Calculated properties

At the r2SCAN meta-GGA level, ZnTeO3 (Pnma, no. 62) shows a cell volume per atom of 12.2 A^3/atom. As measured, ZnTeO3 (Pbca) has a volume of 14.46 Å³/atom (diffraction).

At the r2SCAN meta-GGA level, ScMg4Ag3In2 (P4/mmm, no. 123) shows a cell volume per atom of 19.7 A^3/atom.